Computed values

TaAgTl2Te4 (I-42m, #121) by r2SCAN+rVV10 => density ρ 7.93 g/cm3, energy relative to competing phases 27 meV per atom, cohesive energy per atom 3.58 eV atom⁻¹
Fe2AsO5 (I41/amd) by a learned potential, on a structure that the potential relaxed and DFT didn't => volume of the MLFF-optimized structure without DFT optimization 12.03 Å³/atom, MLIP formation energy (MLIP-relaxed structure, no DFT relaxation) -1.579 eV atom⁻¹, energy relative to competing phases from a machine-learning potential, on a geometry optimized with the potential but not with DFT 58 meV per atom
Mn2Co2Ga3 (I4/mmm) by DFT (r2SCAN) => magnetic moment 0.0 Bohr magnetons per atom
V2Sr3O8 (R-3m, #166) by DFT (r2SCAN) => mean atomic volume 14 Å³/atom; vs measured: volume 14.10 Å³/atom (diffraction)
K2Hg3Se4 (Pnma), no spin by r2SCAN+rVV10 => mean atomic volume 29 Å³/atom
Fe2OCl4 (P21/m) by DFT (r2SCAN) => largest site-resolved magnetic moment 3.77 Bohr magnetons, net magnetization 0.00 T, magnetic energy difference ΔE = E_other − E_FM (lowest-energy other order) -62 meV per magnetic atom
SrCaBiH (P4/nmm) by hybrid DFT (HSE06) => calculated minimum direct energy gap 1.67 eV
Co2K5F12 (C2/m, #12) by r2SCAN+U => mean atomic volume 16 Å³/atom
Li2ZrN2 (R-3m) by DFT (r2SCAN) => density ρ 4.21 g/cm3
AgKRb2H5 (I4/mcm, #140) by DFT (r2SCAN) => density ρ 2.98 g/cm3, energy relative to competing phases 115 meV per atom, cohesive energy per atom 1.94 eV atom⁻¹, N(E_F) 0.31 per eV per atom
CrF3 (R-3c, #167), transition: Néel by r2SCAN+U fit to orders => Weiss constant from a fit to ordered spin states -24 K, width of the magnon spectrum from mapping the energies of magnetic orders onto a spin model 6 meV, spin-wave velocity v_sw from exchange constants fitted to different magnetic orders 1.8 km/s; vs measured: Curie-Weiss temperature -124 K
NiLa6Br10 (P-1, #2) by hybrid DFT (HSE06) => calculated E_g 0.4 eV
Zn2RhBa (R-3m, #166) by DFT (r2SCAN) => density ρ 6.98 g/cm3, energy relative to competing phases 62 meV per atom, cohesive energy per atom 2.94 eV atom⁻¹, N(E_F) 0.42 per eV per atom
ThSb2 (P4/nmm, #129) by r2SCAN+rVV10 => magnetic moment 0.0 Bohr magnetons per atom
SrLaNiO4 (I4mm) by DFT (r2SCAN) => E_f -2.7 eV atom⁻¹
CuRh2Si (Fm-3m, #225) by DFT (r2SCAN) => mean atomic volume 12 Å³/atom
Li2Mn2O3 (I-4m2) by hybrid DFT (HSE06) => calculated minimum direct energy gap 3.22 eV
Mg2Ce2Ba2N5 (P-3m1, #164) by DFT (r2SCAN) => shear modulus of elasticity 56 GPa, E 143 GPa
VFeZnO4 (Imma, #74) by r2SCAN+U => largest site-resolved magnetic moment 3.97 Bohr magnetons, net magnetization 0.47 T, magnetic energy difference ΔE = E_other − E_FM (lowest-energy other order) -64 meV per magnetic atom
LuLiO2 (I4_1/amd, #141) by DFT (r2SCAN) => calculated E_g 4.7 eV
RbK3O2 (P4/nmm) by DFT (r2SCAN) => magnetic moment 0.0 Bohr magnetons per atom
Pt3Hf2Sc3 (P6_3/mcm, #193) by DFT (r2SCAN) => density ρ 11.44 g/cm3, energy relative to competing phases 64 meV per atom, cohesive energy per atom 6.25 eV atom⁻¹, N(E_F) 1.06 per eV per atom
PaInO4 (C2/c, #15), gap: HSE06, wavelength: 589, thickness: 500 by r2SCAN+rVV10 with independent particles and HSE06's gap, where absorption reaches 1 per μm (remark: by direct transitions alone, 0.09 eV above the indirect gap) => photon energy at which the absorption coefficient reaches 1 μm⁻¹ 4.69 eV
SnSe2 (I-42d, #122) by hybrid DFT (HSE06) => E_f -0.4 eV atom⁻¹; vs measured: SnSe2 (P-3m1): formation enthalpy -124.7 kJ/mol (298 K)